First-principles data

Within r2SCAN, Ag3Se2 [P-42_1m] is found to have a mass per unit volume of 6.942 g/cm^3, a mean nearest-neighbour (NN) spacing of 2.638 Å, a lattice parameter a of 6.975 Å, a unit-cell edge length c of 4.735 Å and a mean distance between the Ag site and its first-shell neighbors of 2.804 Å. A sheet of CdBiO2Cl was studied in PBEsol, where its harmonic mean of the directional hole effective masses equals 3.810 m₀. Within PBE0, Sc5GaN6 [P4/mmm] (in the unit cell of Sc5InN6) is found to have a calculated electronic band gap of 1.9 eV. CdSrF2I2 [R-3m] was studied in PET-MAD-S 1.6+D3(BJ) (machine-learned potential), where its cell volume per atom equals 26 A^3/atom. Within HSE06, NaNbO3 [R3m] is found to have a calculated electronic band gap of 3.7 eV. When NaNbO3 (Pbcm) is measured, the optical gap is 3.5 eV (at an unstated temperature, by electron energy-loss spectroscopy, on a polycrystal). SrNd3Ni2O8 [Amm2] was studied in PBE+U, where its ΔHf equals -2.8 eV/atom. cubic BaTiO3 [Pm-3m] (+2.4% biaxial strain in the (111) plane) was studied in GW (G₀W₀@PBEsol), where its calculated direct gap Eg,dir equals 2.901 eV. In experiments on unstrained BaTiO3 (Pm-3m), the band gap is 3.41 eV (thermal gap from high-temperature equilibrium conductivity (above 600 C), conductivity minimum vs PO2). Within SevenNet-l3i5 (machine-learned potential), PdSn4 [Ccce] (-1% [001] uniaxial strain) is found to have a ΔE vs. the undeformed cell of 0.264 meV per atom and a uniaxial normal stress (compression negative) of -0.344 GPa. HfZrGe2O8 [I-4] (-4.5% [001] uniaxial strain) was studied in HSE06@PBE, where its calculated electronic band gap equals 5.9 eV. Within BLYP, Sc2PI3 [P4/mmm] is found to have a cell volume per atom of 32 A^3/atom. Within HSE06@PBE, MgI2 [R-3m] (-2.4% biaxial strain in (0001), no Poisson relaxation) is found to have a calculated electronic band gap of 4.0 eV. Within vdW-DF, HfZr2N3 [P-3m1] (under biaxial strain of +1% in the (0001) plane) is found to have a density of states within about 0.4 eV of the Fermi energy of 0.331 states/eV per atom. Within HSE03, a sheet of MgZnBr4 (on the lattice of MgCdBr4) is found to have an E_vac − E_VBM of 8.0 eV. Within PET-OMat-S (machine-learned potential), MgLa2Ge2 [P4/mbm] (-3% [110] uniaxial strain, lateral dimensions fixed) is found to have a ΔE vs. the undeformed cell of 8.186 meV per atom and a uniaxial normal stress (compression negative) of -3.420 GPa. An ultrathin sheet of ordered W0.5Mo0.5Te2 was studied in PBEsol, where its density of states within about 0.2 eV of the Fermi energy equals 0.198 states/eV per atom. Within AM05, Mg2ZrTiO6 [P4/mmm] is found to have an average electron effective mass of 0.28 m₀. 1T-SnSe2 [P-3m1] was studied in PBE+D3(BJ), where its cell volume per atom equals 26 A^3/atom. In experiments on it, the volume is 25.73 Å³/atom (diffraction). Within PBEsol, Sc2MgO4 [R3m] is found to have a static εr of 20. Within LDA, In5P2As2Sb [Imm2] is found to have a ΔHf of -0.2 eV/atom. LiGaSSe [P3m1] (under biaxial strain of -1% in the (0001) plane) was studied in PBE+D3(BJ), where its lattice parameter a equals 3.823 Å, its unit-cell edge length c equals 13.00 Å, its mass per unit volume equals 3.788 g/cm^3, its mean nearest-neighbour (NN) spacing equals 2.401 Å, its minimum distance from Ga to its nearest neighbors equals 2.432 Å and its longest Ga–neighbour distance in the first coordination sphere equals 2.492 Å. Within PBE, Y2Al3BN6 [P3m1] is found to have a cell volume per atom of 12 A^3/atom. RuAl2 [I4/mmm] was studied in PBEsol, where its lattice parameter a equals 3.121 Å, its unit-cell edge length c equals 8.426 Å, its mass per unit volume equals 6.272 g/cm^3 and its mean nearest-neighbour (NN) spacing equals 2.582 Å. In experiments on RuAl2 (Fddd), the density is 6.206 g/cm³ (X-ray). Within PBEsol, PtAgCuAl [Pmmm] is found to have a lattice parameter a of 3.602 Å, a lattice parameter b of 3.849 Å, a unit-cell edge length c of 4.092 Å, a mass per unit volume of 11.52 g/cm^3, a mean nearest-neighbour (NN) spacing of 2.636 Å and a minimum distance from Cu to its nearest neighbors of 2.636 Å. Within Stillinger-Weber (force field), Cd6S4SeTe [P3m1] is found to have a Voigt–Reuss–Hill shear modulus of 33.97 GPa, an aggregate Young's modulus Y (VRH) of 84.95 GPa, an elastic modulus C11 of 103.4 GPa, an elastic modulus C12 of 35.17 GPa, an elastic modulus C13 of 31.21 GPa and an elastic modulus C33 of 108.8 GPa. Within MACE-MPA-0 (machine-learned potential), MnFeAuAl [F-43m] is found to have a Voigt–Reuss–Hill shear modulus of 42.67 GPa, an aggregate Young's modulus Y (VRH) of 116.8 GPa, an elastic modulus C11 of 167.5 GPa, an elastic modulus C12 of 138.9 GPa, an elastic modulus C44 of 85.04 GPa and a Poisson's ratio νH in the Hill approximation of 0.369. Within optB88-vdW, HfZrTi2Ge4Si4 [C222] (-0.75% [010] uniaxial strain) is found to have a calculated electronic band gap of 0.0 eV. Within PBE, a sheet of VSe2 (-3% uniaxial strain along a shortest lattice vector) is found to have a mean nearest-neighbour (NN) spacing of 2.481 Å, a thickness excluding van der Waals radii of 3.190 Å, a minimum distance from V to its nearest neighbors of 2.481 Å, a longest V–neighbour distance in the first coordination sphere of 2.505 Å and an in-plane transverse strain of 0.560 %. Within LDA, a sheet of VNbS4 is found to have a density of states within about 0.2 eV of the Fermi energy of 0.880 states/eV per atom. A sheet of In2Ga2Se3Te was studied in PBEsol, where its calculated electronic band gap equals 1.1 eV. Within HSE06@PBE, an ultrathin sheet of Sn3CdO4 is found to have a calculated direct gap Eg,dir of 2.382 eV. An ultrathin sheet of In5GaSe6 (under an in-plane biaxial strain of +0.75%) was studied in r2SCAN (remark: doubtful), where its EA equals 4.4 eV. Within r2SCAN, Zr3Ge3N8 [C2] (under biaxial strain of +0.5% in the (100) plane) is found to have a longest Zr–neighbour distance in the first coordination sphere of 2.190 Å and an ε⊥ (normal to the (100) plane) of -0.727 %.